First-principles data

PET-OMat-S (machine-learned potential) gives tetragonal perovskite SRO (space group #140) a volume of 12 Å³ per atom. In the lab, SrRuO3 (Pnma) shows a volume of 12.08 Å³/atom (diffraction).